Computed values

Experimentally, Si3N4 (amorphous) has a band gap of 5.0 eV (approximate value). HSE06@PBE gives willemite-II trisilicon tetranitride a theoretical band-gap energy of 5.50 eV.
DFT-LDA gives BaSnN3 [Pm-3m] a theoretical band-gap energy of 0.00 eV.
rVV10 predicts that MgGe2HfO5 [P3m1] has a theoretical band-gap energy of 0.78 eV.
GW (G₀W₀@PBE) gives Hg3S2Se [C2, No. 5] a theoretical band-gap energy of 1.59 eV.
DFT-LDA predicts that CdZnNI [R3m, No. 160] (lattice fixed to that of MgZnNI) has a theoretical band-gap energy of 0.00 eV.
In the lab, unstrained Y2O3 (cubic, Ia-3) shows a band gap of 5.6 eV. HSE06@PBE predicts that cubic yttrium(III) oxide [Ia-3, No. 206] ((001)-plane biaxial strain: -3%) has a theoretical band-gap energy of 5.84 eV.
DFT (PBE) gives Cs4TiGeCl12 [R-3m, No. 166] a theoretical band-gap energy of 2.28 eV.
mBJ predicts that WAl2B2 [Imm2, No. 44] (remark: doubtful: the k-points may have missed a band edge, or a crossing of bands) has a theoretical band-gap energy of 0.17 eV.
In the lab, GeO2 (P3121) shows a band gap of 6.6 eV (hexagonal, quartz type). GW (G₀W₀@PBE) predicts that α-quartz GeO2 [P3121] has a theoretical band-gap energy of 5.70 eV.
DFT (PBEsol) gives La3Mg [Pm-3m, No. 221] a theoretical band-gap energy of 0.00 eV.
DFT (PBE) predicts that ReRu2Si [Fm-3m, No. 225] (lattice fixed to that of CrRu2Si) has a theoretical band-gap energy of 0.00 eV.
In experiments on HfS2 (P-3m1), the band gap is 2.0 eV (indirect). HSE06@PBE predicts that 1T-HfS2 [P-3m1] has a theoretical band-gap energy of 1.73 eV.
HSE06 hybrid DFT gives CuAlO2 (copper(I) aluminate) [R3m, No. 160] a theoretical band-gap energy of 0.00 eV.
DFT (PBE) gives Sn2RuTaO6 [Fm-3m, No. 225] a theoretical band-gap energy of 0.00 eV.
When Mg0.5Zn0.5O (alloy) is measured, the band gap is 4.5 eV (film, metastable solid solution). GLLB-SC predicts that MgZnO2 [R-3m, No. 166] ([0001] axis strained uniaxially by -1%) has a theoretical band-gap energy of 4.97 eV.
HSE06@PBE gives WMoS2Te2 [Cm, No. 8] ((100)-plane biaxial strain: -0.75%) a theoretical band-gap energy of 1.40 eV.
In experiments on GaPO4 (P3121), the band gap is 7.1 eV. RPBE predicts that α-gallium orthophosphate [P3121, No. 152] has a theoretical band-gap energy of 4.59 eV.
GW (G₀W₀@PBE) gives NaLiTa2O6 [Cmmm] a theoretical band-gap energy of 3.46 eV.
DFT-LDA predicts that Sr2BiTaO6 [Amm2, No. 38] ([001], [100] shear strain component = +3%) has a theoretical band-gap energy of 1.20 eV.
r2SCAN meta-GGA gives L12 Pt3Sn [Pm-3m, No. 221] (under 7.5 GPa) a theoretical band-gap energy of 0.00 eV.
GFN1-xTB (tight binding) gives Nb2S3Se [P3m1, No. 156] a theoretical band-gap energy of 0.00 eV.
In the lab, WB (Cmcm) shows a band gap of 0 eV (a metal, no gap). DFT (PBE) gives β-WB [Cmcm] a theoretical band-gap energy of 0.00 eV.
In the lab, HfO2 (phase not stated) shows a band gap of 5.68 eV (approximate value). GW (G₀W₀@PBE) predicts that anatase hafnium dioxide has a theoretical band-gap energy of 6.35 eV.
DFT (PBEsol) gives Sn3SeTe2 [I4/mmm] (+1.8% shear strain between [001] and [100]) a theoretical band-gap energy of 0.00 eV.
r2SCAN meta-GGA predicts that Pd4Al3Ga [R3, No. 146] has a theoretical band-gap energy of 0.00 eV.
mBJ gives MgCdZn2S4 [P3m1, No. 156] a theoretical band-gap energy of 3.36 eV.
DFT (PBE) gives Sc3AlN4 [Cmmm, No. 65] (under biaxial strain of +1.6% in the (001) plane, other dimensions fixed) a theoretical band-gap energy of 0.32 eV.
HSE06@PBE gives ZrSi4C5 [P3m1, No. 156] a theoretical band-gap energy of 1.87 eV.
HSE06 hybrid DFT gives InAlNSb [P-4m2] a theoretical band-gap energy of 0.00 eV.
r2SCAN meta-GGA predicts that WMoPtSi3 [Amm2] (on the lattice of WMoGeSi3) has a theoretical band-gap energy of 0.00 eV.
In the lab, ZrO2 (phase not stated) shows a band gap of 5.8 eV (indirect). HSE06@PBE gives ZrO2 (zirconium oxide) [Pbcn, No. 60] a theoretical band-gap energy of 6.28 eV.
rev-vdW-DF2 predicts that CdI2-type ferrous iodide ((0001)-plane biaxial strain: +2%) has a theoretical band-gap energy of 0.00 eV.